Computed values

At the r²SCAN+rVV10 level, the (0001) surface plane of LuAl3 (P6_3/mmc) (9.2 Å slab) (remark: doubtful: it includes the strain energy of another functional's geometry) shows a γ_surf of 1.53 J/m². At the PW91 level, the (10-10) surface of NaHg2 (P6/mmm) (4.5 Å film) (remark: doubtful: it includes the strain energy of another functional's geometry) shows a γ_surf of 0.33 J/m². According to LDA, a neutral Ge vacancy defect (site 2 of 3) in SiGe3S4Se4 (P1) (36-atom supercell, elemental reference states) has a defect formation energy of 2.78 eV. At the GGA-PBE level, the (100) surface plane of SnSi2Ge3 (I-4m2) (d_slab = 4.1 Å, hydrogen termination) shows a VBM depth below vacuum of 4.72 eV. According to HSE06@PBE, ordered Cd0.5Zn0.5Te (P3m1) has a calculated bandgap of 1.39 eV. At the PBE+D3(BJ) level, ordered Mg0.5Cd0.5Cl2 (C2/m) shows a cell parameter a of 11.84 Å, a cell parameter along the b axis of 3.722 Å, a c of 6.497 Å, a crystallographic density Dx of 3.286 g cm⁻³, a nearest-neighbor distance averaged over all atoms of 2.538 Å and an angle between the a and c axes of the conventional cell of 100.6 deg. According to GGA-PBEsol, TiSn2O6 (C222) has an atomic volume of 21.8 Å³ per atom. At the GGA-PBEsol level, the (10-10) surface plane of ε-TaN (P-62m) (7.5 Å slab) shows a γ_surf of 2.97 J/m². At the GGA-PBEsol level, the (001) surface plane of epsilon-CoSi (6.6 Å slab) shows a nearest-neighbor distance averaged over all atoms of 2.281 Å, a film thickness (nucleus to nucleus) of 5.074 Å and a minimum distance between any two atoms of 2.262 Å. At the GGA-PBEsol level, CdSnAs2 (R-3m) shows a mean density of states in a window of roughly ±0.2 eV centred on EF of 0.546 states/eV per atom and a ⟨vF⟩ of 7.866 10⁵ m/s. According to GGA-PBE, AgCd (Pm-3m) has a mean density of states in a window of roughly ±0.4 eV centred on EF of 0.247 states/eV per atom. At the MACE-MPA-0 (machine-learned potential) level, ordered AlSb0.25As0.75 (P-43m) shows a longitudinal acoustic velocity (polycrystalline average) of 5.391 km/s, a S-wave velocity of the polycrystalline material of 2.825 km/s and a θD from the mean sound velocity of 322.9 K. According to GGA-PBEsol, the (100) surface plane of ScAu2 (I4/mmm) (7.0 Å slab) has a γ_surf of 1.78 J/m². According to PBE+D3(BJ), P at the Se position (site 1 of 4) in ordered In0.75Ga0.25Se (P3m1) (1 of 16 replaced) has a cell parameter a of 3.979 Å, a c of 16.37 Å, a ⟨dNN⟩ (dopant site, 3-fold coordination) of 2.503 Å and a relative change in volume per atom of -1.069 %. According to GGA-PBEsol, the (001) surface plane of fcc Cu (8.9 Å slab) (remark: doubtful) has a mean density of states in a window of roughly ±0.2 eV centred on EF of 0.326 states/eV per atom. According to GGA-PBE, a neutral Al vacancy in NiCuAl2 (P4/mmm) (32-atom cell) has an average nearest-neighbor outward relaxation at the defect site of -0.038 Å and a largest atomic shift in the host crystal of 0.160 Å. According to rVV10, AlB5N6 (P-62m) has a modulus of rigidity (Hill average) of 71.32 GPa and a polycrystalline Young's modulus (Hill) of 179.6 GPa. According to LDA (VWN), N at the O position in CuO (P4_2/mmc) (25% N doping) has a mean density of states in a window of roughly ±0.4 eV centred on EF of 0.455 states/eV per atom. At the rev-vdW-DF2 level, a sheet of α-GeSe (Pnma) (2 layers) shows a calculated bandgap of 1.00 eV. In the lab, GeSe (Pnma) shows a band gap of 1.26 eV (nanostructure, 4 layers, diffuse reflectance). At the RPBE level, the (001) surface plane of rocksalt InN (9.4 Å slab) shows a γ_surf of 0.70 J/m². At the PBEsol+D3(BJ) level, the (100) surface plane of In2S2Se (C2) (9.9 Å slab) shows a calculated bandgap of 0.93 eV. According to GGA-PBE, In2Ga3P5 (Cm) has a calculated widest DOS gap near the Fermi level EF of 0.938 eV and a calculated energy gap between occupied and unoccupied states of 0.938 eV. In experiments on Ga0.6In0.4P (alloy, F-43m), the band gap is 1.85 eV (approximate; 30-35 nm film made by In ion implantation of GaP(111) and annealing). According to r²SCAN, the (100) surface plane of KLaTiO4 (P4/nmm) (9.5 Å slab) has a γ_surf of 0.94 J/m². At the r²SCAN+rVV10 level, a neutral I vacancy in FeI2 (P-3m1) (24-atom cell) shows a mean density of states in a window of roughly ±0.4 eV centred on EF of 0.560 states/eV per atom, a DOS spin polarization near EF of -34.82 %, a total magnetic moment per cell of 0.730 Bohr magnetons and a maximum spin magnetic moment on a single atom of 3.487 Bohr magnetons.